Computed values

CoCuO₄ [I4₁md, no. 109], at 8 GPa
functional: MS0
remark: doubtful: the run may have ended in a false, metastable or unconverged electronic or spin state
magnetic moment: 0.36 μB/atom

ZnN₆ [C2, no. 5], at 6 GPa
functional: HSE06
calculated band-gap energy: 3.88 eV

Hf6NiAs2 [P-62m]
functional: SevenNet-l3i5 (machine-learned potential)
formation enthalpy: -0.68 eV/atom

TiNiGeSi [Pmn2₁, no. 31]
functional: MS2
remark: doubtful: it includes the strain energy of another functional's geometry
formation enthalpy: -0.37 eV/atom

AlSbSe [P21/m]
functional: rev-vdW-DF2
calculated E_g (direct): 1.404 eV

SrCa4O5 [C2/m]
functional: HSE06
calculated band-gap energy: 5.16 eV

Ga₄PAsSb₂ [Amm2, no. 38], at 1 GPa
functional: PBEsol
K_0: 66 GPa

hexagonal VB₂, ε_biax = -2.4% in the (0001) plane
functional: PBEsol
average volume per atom: 7.4 Å³ per atom
observed: unstrained VB2 (P6/mmm): volume = 7.82 Å³/atom (diffraction)

LiBa₂AgP₂ [P6̄m2, no. 187]
functional: PBEsol
average volume per atom: 25.1 Å³ per atom

ZnGa₂SSe₃ [P1, no. 1]
functional: PET-OMat-S+D3(BJ) (machine-learned potential)
remark: without LO-TO splitting
highest Γ-point phonon frequency: 325 cm⁻¹

Sn4Pb2S3Te3 [P2/m]
functional: vdW-DF2
calculated band-gap energy: 0.00 eV

Hf₄FeCu₃ [Pmmm, no. 47]
functional: WC
remark: doubtful: it includes the strain energy of another functional's geometry
formation enthalpy: -0.16 eV/atom

MgSnC₂N₄ [R3̄m, no. 166]
functional: PET-OMat-S (machine-learned potential)
Voigt–Reuss–Hill shear modulus: 11.23 GPa
isotropic Young's modulus in the Voigt–Reuss–Hill (VRH) scheme: 31.97 GPa
stiffness matrix element C11: 67.97 GPa
stiffness matrix element C12: 54.46 GPa
stiffness matrix element C13: 59.47 GPa
stiffness matrix element C33: 219.3 GPa

Ni2Ag3 [I4/mmm]
functional: r2SCAN
v_L (polycrystal): 4.130 km s⁻¹
isotropic aggregate V_S: 1.819 km s⁻¹
elastic Debye temperature θ_D: 250.3 K

MoSeTe [Pm]
functional: r²SCAN+D3(BJ)
distance from molybdenum to the closest atom in its first coordination shell: 2.521 Å
first-shell Mo bond distance (max.): 2.880 Å

NiAgPd₃Al [P6̄m2, no. 187]
functional: HSE06
remark: doubtful: it includes the strain energy of another functional's geometry
formation enthalpy: -0.31 eV/atom

HfTiGe [P4/nmm, no. 129]
functional: PBEsol+DMFT
largest screened d-shell local moment in the paramagnetic phase: 0.295 Bohr magnetons
maximum short-time (τ = 0) d-shell moment: 1.657 Bohr magnetons
quasiparticle mass enhancement 1/Z: 1.233

C₁₄H₄Br₁₀ [P1̄, no. 2]
functional: rVV10
conduction-band effective mass: 0.62 mₑ

CsNa2SbSe4 [I-42m]
functional: rSCAN
conduction-band effective mass: 0.83 mₑ

Ba3SrNi4O8 [Imm2], -1% uniaxial strain along [001]
functional: HSE06
calculated E_g (direct): 3.004 eV

K₂CuAgHf₂Te₆ [Amm2, no. 38]
functional: r2SCAN
remark: doubtful: two programs disagree under PBEsol
real part of the complex refractive index at 193 nm: 1.929

InGa5P6 [Pmm2], +0.75% shear strain between [100] and [010]
functional: HSE06@PBE
calculated E_g (direct): 2.196 eV

W₂Mo₂SeTe₇ [Cm, no. 8], ε_biax = +2% in the (100) plane
functional: HSE06
calculated band-gap energy: 0.86 eV

W3Mo2Ru5 [P4/mmm]
functional: PBEsol
density of states N(E) averaged over approximately E_F ± 0.2 eV: 0.977 states/eV per atom
Voigt–Reuss–Hill shear modulus: 135.1 GPa
isotropic Young's modulus in the Voigt–Reuss–Hill (VRH) scheme: 355.1 GPa
stiffness matrix element C11: 556.8 GPa
stiffness matrix element C12: 136.1 GPa
stiffness matrix element C13: 257.9 GPa

MgZn₄O₅ [Immm, no. 71], +2% equibiaxial strain in (001), other strain components zero
functional: r2SCAN
conduction-band effective mass: 0.23 mₑ

V₁₁Mo [Immm, no. 71]
functional: PBEsol
min. optical phonon freq. at Γ (imag. as negative): 145.3 cm⁻¹

PbCa3O4 [Pm-3m]
functional: rSCAN
average volume per atom: 14.9 Å³ per atom

Ni₂Mo₃O₈ [P6₃mc, no. 186], ε_biax = -1% in the (0001) plane
functional: r2SCAN
remark: doubtful: this method may have relaxed the cell to another structure than the given one
a: 5.697 Å
unit cell dimension c: 10.23 Å
ρ: 6.158 g/cm^3
average nearest-neighbor distance: 1.947 Å
distance from oxygen to the closest atom in its first coordination shell: 1.849 Å
first-shell O bond distance (max.): 2.148 Å
observed: unstrained Ni2Mo3O8 (P63mc): a = 5.747, c = 9.863 Å (15 K, neutron powder diffraction)

Y7LuC3N [R3m]
functional: BEEF-vdW
density of states N(E) averaged over approximately E_F ± 0.4 eV: 0.765 states/eV per atom

V₂CAs₂ [R3̄m, no. 166], +1.5% equibiaxial strain in (0001), other strain components zero
functional: rev-vdW-DF2
remark: doubtful: the average over energy may be far from the value at the Fermi level itself, and can even change the other way
density of states N(E) averaged over approximately E_F ± 0.2 eV: 0.695 states/eV per atom

AuRh₇ [Fm3̄m, no. 225], +2.4% [110] uniaxial strain, lateral dimensions fixed
functional: r2SCAN
remark: doubtful
energy relative to the unstrained structure: 10.35 meV atom⁻¹

Ti₅RuFe₄ [P4/mmm, no. 123], ε_[110] = +2.4%, uniaxial
functional: r2SCAN
density of states N(E) averaged over approximately E_F ± 0.2 eV: 0.206 states/eV per atom
energy relative to the unstrained structure: 5.743 meV atom⁻¹
stress along the uniaxial loading direction (positive for tension): 6.225 GPa